[r²SCAN+rVV10] VCu₂NaSe₄ in #9: calculated bandgap = 0.9 eV
[r²SCAN] AgRbC₂ in #123: calculated density = 3.38 g/cm3, formation energy with respect to competing phases = 359 meV/atom, cohesive energy of the solid = 4.39 eV/atom
[r²SCAN] Ga₄Pr₂Ba₆O₁₅ in #36, no spin (remark: 4f levels left out): calculated smallest direct gap = 4.23 eV
[r²SCAN] MnNi₂Ge in #139: calculated density = 8.43 g/cm3, formation energy with respect to competing phases = 11 meV/atom, cohesive energy of the solid = 4.40 eV/atom, N(E_F) = 0.38 per eV per atom
[r²SCAN] SnFeF₆ in #148: calculated bandgap = 0.5 eV
[r²SCAN] LiLuO2 in R-3m: formation energy = -3.1 eV/atom
[GGA-PBE] AlCrSbO6 in P-31c: average volume per atom = 10 Å^3/atom
[r²SCAN+U] Fe₄SiO₉PF in #10: formation energy = -2.2 eV/atom
[r²SCAN+rVV10] RhAu₃Cl₆ in #12: calculated density = 6.88 g/cm3, formation energy with respect to competing phases = 11 meV/atom, cohesive energy of the solid = 3.07 eV/atom
[r²SCAN+rVV10] PdAcSb in #216: calculated density = 8.86 g/cm3, formation energy with respect to competing phases = 109 meV/atom, cohesive energy of the solid = 4.84 eV/atom
[r²SCAN+D4] ThCdBr₆ in #163: magnetic moment = 0.0 μB per atom
[HSE06] SnHgCs₂Po₄ in #21: calculated bandgap = 0.3 eV
[HSE06] ZrCdSr₂O₅ in #46: calculated smallest direct gap = 3.99 eV
[r²SCAN+rVV10] Cs4TeBrCl in I4mm: magnetic moment = 0.0 μB per atom
[r²SCAN+rVV10] Os₂La₂I in #194: formation energy = -0.7 eV/atom
[r²SCAN+U] stibivanite (VSb2O5) in C2/c: formation energy = -1.9 eV/atom
[r²SCAN] MnBiS₂Cl in #62: average volume per atom = 23 Å^3/atom; vs observed: volume 22.68 Å³/atom (diffraction)
[r²SCAN] PdNb₃B₆ in #38: magnetic moment = 0.0 μB per atom
[HSE06] K₂S₂O₇ in #5: calculated smallest direct gap = 7.15 eV, calculated density = 2.23 g/cm3, formation energy with respect to competing phases = 14 meV/atom; vs observed: K2S2O7 (C2/c): density 2.512 g/cm³ (298 K)
[r²SCAN] CsAuSe₂O₈ in #12: calculated density = 4.99 g/cm3, formation energy with respect to competing phases = -19 meV/atom, cohesive energy of the solid = 3.45 eV/atom
[HSE06] Sn₂Zn₂AsP₃ in #156: calculated smallest direct gap = 0.36 eV
[r²SCAN+rVV10] YOHSe in #11, no spin: average volume per atom = 17 Å^3/atom
[r²SCAN] CdEuPH in #166: maximum magnetic moment on an individual atom = 6.63 μ_B, μ_0M_s = 1.00 T, Fermi-level spin polarization magnitude = 100 %, energetic preference for ferromagnetism over the lowest-lying alternative ordering = 5 meV per magnetic atom
[r²SCAN] Tc₂Sm₂O₇ in #227 (remark: 4f moments left out): magnetic moment = 0.0 μB per atom
[r²SCAN+U+rVV10] FeCl₂·2H₂O in #71: calculated density = 2.54 g/cm3, formation energy with respect to competing phases = 19 meV/atom; vs observed: FeCl2(H2O)2 (C2/m): density 2.35 g/cm³
[r²SCAN] Al₃PtPd₂Y₃ in #189, no spin: average volume per atom = 20 Å^3/atom
[Boltzmann equation in PET-MAD, on a structure that the potential relaxed and DFT didn't] LiBO₂ in #14, temperature: 300: relative coherence contribution to the lattice thermal conductivity at 300 K (BTE, machine-learned potential) = 6 %, relative weight of the four-phonon channel in the scattering of phonons that carry heat, from MLIP-based Boltzmann transport at 300 K = 18 %, cutoff MFP giving half of the total lattice thermal conductivity at 300 K by the BTE with a machine-learned force field = 15.3 nm
[r²SCAN] WMn2B2 in P4/m: formation energy = -0.4 eV/atom
[GGA-PBE] Ti₆BaS₈ in #148, no spin: calculated density = 3.67 g/cm3, cohesive energy of the solid = 5.32 eV/atom, N(E_F) = 1.31 per eV per atom
[r²SCAN] YTlI₄ in #13: calculated density = 4.75 g/cm3, formation energy with respect to competing phases = 37 meV/atom, cohesive energy of the solid = 3.19 eV/atom
[r²SCAN] Sr2Ir2Sn in C2/c: calculated bandgap = 0.0 eV
[GGA-PBE] Ga₄La₃Cl in #140: magnetic moment = 0.0 μB per atom